Calculations on Ba2FeWO6 double perovskite (Fm-3m, no. 225) with PBEsol+DMFT yield a maximum long-time d-shell magnetic moment in the paramagnetic phase of 3.828 Bohr magnetons and a maximum equal-time d-shell moment of 3.859 Bohr magnetons.

With PET-MAD-S 1.6 (machine-learned potential), we obtain for Ti2PtPdGa2 (P-6m2, no. 187) (P = 4 GPa) a lowest q = 0 optical phonon frequency ν_opt (minus sign if imaginary) of 76.42 1/cm.

With SevenNet-l3i5 (machine-learned potential), we obtain for InB4N5 (I-4m2, no. 119) a bulk modulus B_0 of 227 GPa.

Calculations on Mg5SSeTe3 (R3m, no. 160) (ε_[0001] = +0.8%, uniaxial) with HSE06 yield a calculated band gap of 2.47 eV.

With PBEsol, we obtain for La2Ge2Te (R-3m) a ρλ along the c-axis of 73.54 10⁻¹⁶ Ω m².

With r²SCAN+D3(BJ), we obtain for lutetium digermanate (Lu2Ge2O7) (C2/m, no. 12) a volume per atom of 13.5 Å^3/atom. Measurements on Lu2Ge2O7 (P41212) find a volume of 12.57 Å³/atom (diffraction).

With optB86b-vdW, we obtain for Co4AlInGaGe (Pmm2) an electronic density of states near the Fermi level (within about 0.4 eV) of 0.596 states/eV per atom, a spin polarization near E_F of 9.48 % and a largest on-site spin moment of 0.610 Bohr magnetons.

With PET-MAD-S 1.6 (machine-learned potential), we obtain for Sr2RuGa (R3m, no. 160) ((0001) biaxial strain, ε = -1.5%) an energy relative to the unstrained structure of 4.772 meV per atom and an average of the two in-plane principal stresses (tension taken as positive) of -1.657 GPa.

With MS0, we obtain for BeAg2SnTe4 (I-42m) an electronic density of states near the Fermi level (within about 0.2 eV) of 0.141 states/eV per atom.

With AM05, we obtain for Ni2GaAl (P63/mmc, no. 194) an electronic density of states near the Fermi level (within about 0.2 eV) of 0.448 states/eV per atom.

With PBEsol, we obtain for Ge6SiC (R3m) (+0.5% uniaxial strain along [0001]) a volume per atom of 19.7 Å^3/atom.

With PBEsol, we obtain for WRu (Pm-3m, no. 221) an electronic density of states near the Fermi level (within about 0.2 eV) of 1.722 states/eV per atom, a mean Fermi speed of 3.685 10⁵ m/s, a spin polarization near E_F of 15.26 % and a largest on-site spin moment of 0.444 Bohr magnetons.

Calculations on CsRbIn2O2 (Cm, no. 8) with SOGGA yield a hole eff. mass (directional harmonic avg.) of 1.041 m_0.

Calculations on SrCa2Ga4 (Immm, no. 71) with HSE06 yield a lowest q = 0 optical phonon frequency ν_opt (minus sign if imaginary) of 69.26 1/cm.

With MACE-MPA-0 (machine-learned potential), we obtain for Ti4NiAl (I422, no. 97) a volume per atom of 15.8 Å^3/atom.

With HSE06+BSE, we obtain for Ca4ClF3At4 (I-42m, no. 121) a n at 589 nm including e–h interaction of 2.295.

Calculations on Ca4MgAg (P4/mmm, no. 123) with r2SCAN yield a lattice parameter a of 3.780 Å, a c of 13.85 Å, a mass density of 2.455 g/cm3 and an average nearest-neighbor distance of 3.326 Å.

With PBEsol, we obtain for Lu2ZrP3 (I4/mmm, no. 139) (remark: doubtful: it relaxed to a cell whose proportions differ from the given one's by over 8%) an electronic density of states near the Fermi level (within about 0.4 eV) of 0.262 states/eV per atom and a highest zone-center phonon frequency of the computed cell of 325.2 1/cm.

Calculations on Hf2TaAlC4 (Pmmm, no. 47) with PBEsol yield a bulk modulus B_0 of 252 GPa.

With r²SCAN+rVV10, we obtain for MoVTe4 (P-6m2, no. 187) (remark: without LO-TO splitting) a highest-frequency Γ mode without LO–TO splitting of 305 1/cm.

With PET-OMAD-S+D3(BJ) (machine-learned potential), we obtain for SiBiSe3 (P-31m, no. 162) a formation energy of -0.39 eV per atom.

With PET-OMat-S (machine-learned potential), we obtain for Pb3Sn2S2Se3 (R3m, no. 160) a volume per atom of 28.0 Å^3/atom.

With PET-OMat-S (machine-learned potential), we obtain for rubidium hexabromostannate(IV) (Rb2SnBr6) (I4/m, no. 87) a formation energy of -1.36 eV per atom.

With r²SCAN+D3(BJ), we obtain for Al2NP (Pmc21) a hole eff. mass (directional harmonic avg.) of 0.444 m_0.

Calculations on CaO3 (Aea2, no. 41) ((001) biaxial strain, ε = +1%) with PBEsol yield an energy relative to the unstrained structure of 0.903 meV per atom and an average of the two in-plane principal stresses (tension taken as positive) of 1.228 GPa.

Calculations on CaGaH5 (P21, no. 4) with r2SCAN (remark: without LO-TO splitting) yield a highest-frequency Γ mode without LO–TO splitting of 1971 1/cm.

Calculations on cubic BaFeO3 (+2.4% (111) biaxial strain, out-of-plane dimension fixed) with HISS yield a net magnetization of 0.80 μB/atom. Measurements on unstrained BaFeO3 (cubic perovskite, Pm-3m) find a saturation moment per atom of 0.7 μB (powder, in a saturating field, magnetisation).

Calculations on Ga2AlN3 (I-4m2) (-1.6% uniaxial strain along [110]) with PBEsol yield a lowest q = 0 optical phonon frequency ν_opt (minus sign if imaginary) of 171.5 1/cm, a κ_l,avg (300 K) of 117.0 W/(m·K), a κ_L (⊥ c, 300 K) of 134.0 W/(m·K) and a mean phonon thermal conductivity κ_ph at 300 K, excluding phonon-isotope scattering of 127.8 W/(m·K).

Calculations on InGa2P2Sb (Imm2) (-2.25% uniaxial strain along [010]) with LDA yield a volume per atom of 23.6 Å^3/atom.

With PBEsol, we obtain for RbGaGeBr6 (P312, no. 149) a calculated band gap of 1.89 eV.

Calculations on ScNbO4 (I41/a) with PBEsol yield a formation energy of -3.17 eV per atom.

Calculations on NaH2SI (Pmma) with r2SCAN yield a volume per atom of 24.3 Å^3/atom.